r2SCAN run on Hf2Zr3TiN6 (P-62m) finished: cell volume per atom = 11.5 Å³ per atom
r2SCAN run on FeIr3 (No. 123) finished: cell volume per atom = 13.8 Å³ per atom
GFN1-xTB (tight binding) run on Ga2Al2BAs5 (R3m), +0.5% biaxial strain in the (10-10) plane finished: cell volume per atom = 21.0 Å³ per atom
HSE03 run on Ni4Zn3Al (No. 139), under an applied pressure of 2.5 GPa finished: cell volume per atom = 11.6 Å³ per atom
GAM run on SrPdPt2O6 (No. 65) finished: cell volume per atom = 13.0 Å³ per atom
HSE06 run on InSnSb (P3m1), +1.5% uniaxial strain along [0001] finished: cell volume per atom = 29.7 Å³ per atom
PBEsol run on AlB2N3 (No. 115), (001) plane strained biaxially by +1% finished: cell volume per atom = 7.4 Å³ per atom
r2SCAN run on Ca3Hf2ZrSb6 (No. 8) finished: cell volume per atom = 28.5 Å³ per atom
PBEsol run on Lu2BiSbO6 (No. 146), (0001) plane strained biaxially by +0.5% finished: cell volume per atom = 15.5 Å³ per atom
PET-OMat-S (machine-learned potential) run on HfPdCuGe2 (No. 119) finished: cell volume per atom = 16.3 Å³ per atom
r2SCAN+rVV10 run on Ta2AsP (No. 8) finished: cell volume per atom = 16.4 Å³ per atom
PET-OMAD-S (machine-learned potential) run on MgHgS2 (No. 31) finished: cell volume per atom = 23.8 Å³ per atom
PBEsol run on SrCa2N2 (No. 164) finished: cell volume per atom = 18.2 Å³ per atom
r2SCAN run on Ta2V2CN3 (No. 6) finished: cell volume per atom = 9.9 Å³ per atom
SCAN+rVV10 run on LaYAgMg (No. 99) finished: cell volume per atom = 26.8 Å³ per atom
HSE06 run on HgPbS2 (P-4m2) finished: cell volume per atom = 30.6 Å³ per atom
HSE06 run on WSi2C3 (Imm2), +0.75% uniaxial strain along [001] finished: cell volume per atom = 11.2 Å³ per atom
PET-OMAD-S (machine-learned potential) run on YAlN2 (No. 156), (10-10) plane strained biaxially by -1.5% finished: cell volume per atom = 13.9 Å³ per atom
r2SCAN+D3(BJ) run on Hf4ZrS6Se4 (No. 156) finished: cell volume per atom = 23.5 Å³ per atom
HSE12s run on CrSi2-type TaGe2 finished: cell volume per atom = 15.9 Å³ per atom; vs measured: volume = 15.79 Å³/atom (diffraction)
rSCAN run on TiAuZn2 (No. 225) finished: cell volume per atom = 15.1 Å³ per atom
r2SCAN run on W6AlGa2C3 (No. 8) finished: cell volume per atom = 13.0 Å³ per atom
MACE-MPA-0 (machine-learned potential) run on MgAg2SnTe4 (No. 82), uniaxial strain ∥ [100]: -2.4% finished: cell volume per atom = 34.5 Å³ per atom
MS-B86bl run on CrB-type YGe, uniaxial strain ∥ [100]: -3.6% finished: cell volume per atom = 22.5 Å³ per atom
HSEsol run on NbTaRuC (No. 187) finished: cell volume per atom = 13.4 Å³ per atom
r2SCAN run on YVO4 (No. 141), (001) plane strained biaxially by -4.5% finished: cell volume per atom = 12.5 Å³ per atom; vs measured: unstrained YVO4 (I41/amd): volume = 13.28 Å³/atom (diffraction)
r2SCAN run on fluorite-type CoSi2 (Fm-3m), +3% biaxial strain in the (110) plane finished: cell volume per atom = 12.9 Å³ per atom; vs measured: unstrained CoSi2 (Fm-3m): volume = 12.87 Å³/atom (diffraction)
PBEsol run on HfPdGa (No. 187) finished: cell volume per atom = 16.5 Å³ per atom; vs measured: HfPdGa (P-62c): volume = 16.99 Å³/atom (293 K, diffraction)
Stillinger-Weber (force field) run on HgZn3S3Te (No. 160), uniaxial strain ∥ [1-100]: +1.6% finished: cell volume per atom = 23.0 Å³ per atom
LDA run on KNa2Au3As2 (No. 166) finished: cell volume per atom = 22.3 Å³ per atom
r2SCAN run on LaLu3Ag4O4 (No. 107) finished: cell volume per atom = 18.3 Å³ per atom
HSE06 run on YPd2Al (No. 194), under an applied pressure of 12 GPa finished: cell volume per atom = 17.2 Å³ per atom